Calculated properties

Pb4Pd7NiHf4 (P-43m, no. 215) by MACE-MPA-0 (machine-learned potential) -> V/N 18.5 Å^3/atom
Zn4Fe3Mn2 (P-3m1, no. 164), at 12 GPa by DFT-r2SCAN -> V/N 11.9 Å^3/atom
Co2Nb (P63/mmc, no. 194) by PET-OMat-S (machine-learned potential) -> V/N 12.7 Å^3/atom [lab value: Co2Nb (Fd-3m): volume 12.95 Å³/atom (diffraction)]
AlLuH6 (R-3m, no. 166) by DFT-r2SCAN -> V/N 8.0 Å^3/atom
Mo8Ta (I4/mmm, no. 139), (100) biaxial strain, ε = +1% by EAM (force field) -> V/N 16.0 Å^3/atom
Os2PO5 (I41/amd, no. 141) by rSCAN -> V/N 11.7 Å^3/atom
Pt4RhCuTi6 (Pmmm, no. 47) by PET-OMAD-S (machine-learned potential) -> V/N 14.7 Å^3/atom
HfAlGe (Cmcm), -0.75% biaxial strain in the (001) plane by PET-OMat-S (machine-learned potential) -> V/N 17.9 Å^3/atom
Au6PdMg (I4/mmm, no. 139) by TPSS -> V/N 17.0 Å^3/atom
double perovskite Ba2NaO6I by rSCAN -> V/N 14.4 Å^3/atom
GaAl2InSb3As (Pm, no. 6) by DFT-PBEsol -> V/N 28.7 Å^3/atom
Cu2CdZrTe4 (Aem2) by DFT-HSE06 -> V/N 30.9 Å^3/atom
cubic strontium stannate by PET-MAD-S 1.6 (machine-learned potential) -> V/N 13.4 Å^3/atom [lab value: SrSnO3 (Pnma): volume 13.07 Å³/atom (diffraction)]
ZrTi7Au2Ag2 (I4mm), +2.25% biaxial strain in the (001) plane by DFT-PBEsol -> V/N 17.3 Å^3/atom
SnZn2SiP4 (I-4, no. 82) by SCAN+rVV10 -> V/N 20.4 Å^3/atom
Cd5SeTe4 (I-4m2) by Stillinger-Weber (force field) -> V/N 32.7 Å^3/atom